MgCdNF [No. 156] by DFT (PBE) => G_Hill 20.86 GPa, Young's modulus E in the Hill approximation 56.79 GPa, second-order elastic constant C11 99.47 GPa, second-order elastic constant C12 64.21 GPa, second-order elastic constant C13 47.29 GPa, second-order elastic constant C33 99.04 GPa
Ba2PbTi3O9 [P4/mmm] by MACE-MPA-0 (machine-learned potential) => atomic volume 12.9 A^3/atom
Co10Pd5Ni [Pm] by DFT (PBEsol) => minimum first-shell distance around Pd 2.525 Å, longest Pd bond length in the first coordination shell 2.711 Å
SnGe3S4 [Pm] by DFT-LDA => directionally averaged hole effective mass (harmonic mean) 0.431 m₀
ZrTiCo2Bi2 [No. 115] by DFT-LDA => softest optical mode frequency at q = 0 (negative if unstable) 70.79 cm-1
lithium hexafluorozirconate [No. 162], -0.5% biaxial strain in the (0001) plane by RPBE (remark: doubtful) => directionally averaged hole effective mass (harmonic mean) 4.217 m₀
NaCd3 [No. 221] by PET-MAD-S 1.6 (machine-learned potential) => softest optical mode frequency at q = 0 (negative if unstable) 66.89 cm-1
silver indium telluride [No. 160], -2.4% biaxial strain in the (11-20) plane, other dimensions held by DFT (PBE) => DOS within ~0.2 eV of EF 0.452 states/eV per atom, mean carrier speed at the Fermi energy 6.483 10⁵ m/s
germanium monotelluride [No. 216] by r2SCAN meta-GGA (remark: doubtful: it includes the strain energy of another functional's geometry) => E − E_rocksalt 282.2 meV per atom
trigonal selenium by DFT (PBE) (remark: doubtful) => cell length a 4.510 Å [experimental value: a = 4.36 Å (hexagonal, 298 K)]
In4AuSb5 [Cm], on the lattice of In4GaSb5 by DFT (PBE) => average nearest-neighbor distance 2.801 Å, mean distance d_avg of the 4 nearest atoms from the Au site 2.695 Å
Cd4Sn2SiGeO12 [No. 148] by MACE-MPA-0 (machine-learned potential) => E_f -1.64 eV atom⁻¹
anatase TiO2 [I41/amd], +0.8% biaxial strain in the (100) plane by DFT (PBE) => directionally averaged hole effective mass (harmonic mean) 1.504 m₀, E_strained − E_unstrained 1.055 meV per atom, mean biaxial stress (tension positive) 2.014 GPa [experimental value: unstrained TiO2 (anatase, I41/amd): hole mass = 0.8 m_e]
SrCa3Zn2N4 [No. 38], -0.75% biaxial strain in the (001) plane by r2SCAN meta-GGA => me* 1.25 m₀
GaAl7N8 [No. 25], +1.5% uniaxial strain along [001] by PET-MAD-S 1.6 (machine-learned potential) => atomic volume 10.6 A^3/atom
high tridymite (silicon dioxide) by DFT (PBEsol) => me* 0.59 m₀ [experimental value: SiO2 (amorphous): electron mass = 0.5 m_e (film, tunnelling effective mass, thermally grown thin oxide, Fowler-Nordheim tunnelling)]
Ga2TeSe [No. 187], P-6m2 order with 35% unlike pairs by PBE+D3(BJ) => E_f -0.41 eV atom⁻¹
InN [P63/mmc] by DFT-LDA => mass density 8.475 g cm⁻³, average nearest-neighbor distance 2.330 Å, cell length a 3.229 Å, unit cell dimension c 5.592 Å, mean distance d_avg of the 6 nearest atoms from the In site 2.330 Å [experimental value: InN (P63mc): density = 6.81 g/cm³ (298 K)]
CuAu-I ordered InGaAs2 [P-4m2] by DFT (PBEsol) => cell length a 4.148 Å, unit cell dimension c 5.902 Å, mass density 5.469 g cm⁻³, average nearest-neighbor distance 2.513 Å
Cd4N [No. 221] by PET-OMat-S (machine-learned potential) => atomic volume 20.6 A^3/atom
Si5C4Ge [No. 82] by DFT (PBEsol) (remark: doubtful) => me* 0.24 m₀
Al3As2Sb [No. 156] by PET-OMat-S (machine-learned potential) => second-order elastic constant C44 30.70 GPa, Poisson's ratio (Voigt–Reuss–Hill average) 0.255, Vickers hardness (empirical model) 5.184 GPa, longitudinal wave speed cL in a polycrystal 5.242 km s⁻¹, polycrystalline shear wave velocity 3.006 km s⁻¹, Debye temperature from elastic constants 337.0 K
1T-hafnium disulphide [No. 164], -1% biaxial strain in the (0001) plane by GW (G₀W₀@PBE) => calculated VBM–CBM gap 1.69 eV [experimental value: unstrained HfS2 (P-3m1): band gap = 1.9 eV]
MoP [P63/mmc] by r²SCAN+rVV10 => calculated VBM–CBM gap 0.00 eV [experimental value: MoP (P-6m2): band gap = 0 eV (a metal, no gap)]